Simulation summary

compound; space group; system; theory; remark; result; measured
V₂O₃ (vanadium sesquioxide); R3̄, No. 148; (112̄0)-oriented surface, 9.5 Å thick film; r2SCAN; -; net magnetic moment 0.8 μB/atom; -
PtNiMn₂S₄O₁₆; C2/m, No. 12; -; LDA+U; -; computed band gap 0.4 eV; -
Sc₄Sb₂AsTe; P2/m, No. 10; W at the Sc position (next to 2 As, 3 Sb and 1 Te), 1 in every 16 substituted; PET-OMat-S (machine-learned potential); -; substitution energy 4.4 eV; -
orthorhombic calcium metagermanate perovskite; -; Bi at the Ge position, 1 in every 8 substituted; HSE06; doubtful; computed widest gap near the Fermi level 1.751 eV; -
γ-InSe; R3m; Re substituting for In (site 2 of 2), 1 in 14; HSE12; -; "computed widest gap near the Fermi level 1.415 eV; computed gap between filled and empty levels 1.415 eV"; undoped InSe (rhombohedral, R3m): band gap = 1.32 eV (indirect)
(010) Al₂B₂N₃As surface; Cm, No. 8; 4.0 Å thick film; optB88-vdW; doubtful: a label or description may not fit the structure that was computed; electron affinity 3.7 eV; -
K₃BAs₂; C2/c, No. 15; -; HSE06; -; computed smallest direct gap 2.393 eV; -
(101̄0) AuNi₂PtSc₄ surface; R3̄m, No. 166; 3.9 Å thick film; r2SCAN; -; work function 3.1 eV; -
In₉Y₂Ca; P4/mmm, No. 123; Sn at the In position (site 1 of 4), 1 in every 18 substituted; r²SCAN-L; -; density of states within about 0.4 eV of the Fermi level 0.473 states/eV per atom; -
Pb₃La₅S; P6₃/mcm, No. 193; -; r2SCAN; -; density of states within about 0.4 eV of the Fermi level 0.619 states/eV per atom; -
(100) HgCdSSe surface; Pmn2₁, No. 31; 6.3 Å thick film; r2SCAN; -; electron affinity 4.2 eV; -
CaF₂ (calcium fluoride); Pnma, No. 62; -; WC; -; "computed widest gap near the Fermi level 7.611 eV; computed gap between filled and empty levels 7.611 eV"; CaF2 (Fm-3m): optical gap = 11.11 eV (single crystal, synchrotron normal-incidence reflectance)
TiSc₄N₅; I4/mmm, No. 139; neutral vacancy on the Ti sublattice, 50-atom simulation cell, with respect to the elemental phases; SCAN+rVV10; doubtful: it includes the strain energy of another functional's geometry; formation energy 4.5 eV; -
(110) Al₂NiTa surface; P4/mmm, No. 123; 8.0 Å thick film; r²SCAN+rVV10; -; density of states within about 0.2 eV of the Fermi level 0.458 states/eV per atom; -
Ag3In4Sn; P3m1; Cd substituting for In (next to 3 Ag and 9 In), 1 in 16; HSE06; doubtful; density of states within about 0.4 eV of the Fermi level 0.321 states/eV per atom; -
InAg₂Au₆; C2/m, No. 12; -; PBEsol; -; volume 17 Å³/atom; -
Sn3GeSi; Cm; neutral Sn vacancy (site 3 of 6), 30-atom cell, from the pure elements; HSE06; doubtful: it includes the strain energy of another functional's geometry; formation energy 2.8 eV; -
Hf2ZrS4Se2; C2; sheet, 2 layers; MGGAC; -; computed smallest direct gap 2.015 eV; -
ScY₂MgC; P4/mmm, No. 123; neutral antisite Mg on the Y sublattice, 40-site supercell; r²SCAN-L; -; density of states within about 0.4 eV of the Fermi level 0.861 states/eV per atom; -
AgSr₂GeSi₂; Fmmm, No. 69; Ga at the Si position, 1 in every 8 substituted; rSCAN; doubtful: it includes the strain energy of another functional's geometry; substitution energy 0.1 eV; -
Cd₂CaSbBr₃; P4/mmm, No. 123; -; r2SCAN; -; formation energy -1.2 eV/atom; -
MgRuO4; P2/c; (001) surface, 10.1 Å film; optB86b-vdW; doubtful: it includes the strain energy of another functional's geometry; surface energy 1.4 J/m2; -
CoLiNa₂H₆; P3̄m1, No. 164; neutral O in an interstitial position, 60-site supercell; PBEsol; -; "computed widest gap near the Fermi level 1.556 eV; computed gap between filled and empty levels 1.556 eV"; -
(100) GaPd₂Sc₂ surface; Immm, No. 71; 8.5 Å thick film; HSE06; -; work function 4.1 eV; -
Ba3Sc2NbO9; P-3m1; neutral Ba vacancy (site 2 of 2), 30-atom cell, from the pure elements; r2SCAN; -; formation energy 10.2 eV; -
(100) InAu₃Sb₂ surface; I4/mmm, No. 139; 7.9 Å thick film; SOGGA; doubtful: it includes the strain energy of another functional's geometry; surface energy 0.8 J/m2; -
Li₉SbAs₂; Immm, No. 71; -; evGW@r²SCAN; -; computed band gap 1.8 eV; -
PdFe₁₅; Pm3̄m, No. 221; neutral H in an interstitial position, 32-site supercell; r2SCAN; -; "density of states within about 0.4 eV of the Fermi level 0.604 states/eV per atom; spin polarisation near the Fermi level -57.35 %; net spin moment of the cell 80.74 μB; largest spin moment on one atom 2.887 μB"; -
Ni₉CaSr₂; R3m, No. 160; -; SevenNet-l3i5 (machine-learned potential); -; "shear modulus (Hill average) 42.10 GPa; Young's modulus (Hill average) 110.2 GPa; highest zone-centre vibration of the computed cell 260.1 cm⁻¹; energy of mixing from CaNi3 and SrNi3 in the R-3m structure -3.860 meV/atom; Poisson's ratio (Hill average) 0.309; longitudinal speed of sound in a polycrystal 4.751 km/s"; -
TiCs₂Br₅I; I4mm, No. 107; -; PBEsol; -; "hole mass (harmonic mean over directions) 0.796 m_e; shear modulus (Hill average) 5.99 GPa; Young's modulus (Hill average) 15.22 GPa; elastic constant C11 20.31 GPa; elastic constant C12 5.07 GPa"; -
NiCaRb₂F₆; Fm3̄m, No. 225; neutral antisite Ca on the Rb sublattice, 30-atom simulation cell, with respect to the elemental phases; r²SCAN+rVV10; doubtful: it includes the strain energy of another functional's geometry; formation energy 0.2 eV; -
CoAl5; I4/mcm; Cu substituting for Co, 1 in 4; r2SCAN; -; density of states within about 0.4 eV of the Fermi level 0.288 states/eV per atom; -